According to LDA (VWN), a sheet of BiTaSe4 (+1% uniaxial strain in its plane, at right angles to a shortest lattice vector) has a DOS within ~0.2 eV of E$_F$ of 0.295 states/eV per atom.

According to DFT-PBEsol, ThMn2Si2 (I4/mmm) (remark: not the ground state) has a mean atomic volume of 16.0 Å³ per atom. Experiment gives ThMn2Si2 (I4/mmm) a volume of 16.97 Å³/atom (diffraction).